First-principles data

Q: What does rigid-ion Morse (force field) give for monoclinic Li2O3Ti (+1% biaxial strain in the (100) plane)?
A: The volume is 9 Å3/atom.
Experiment gives unstrained Li2O3Ti (C2/c) a volume of 8.86 Å³/atom (diffraction).

Task: estimate the PBEsol result for B1 PbS.
Answer: volume 26 Å3/atom
Experiment gives it a volume of 25.98 Å³/atom (200 K, diffraction).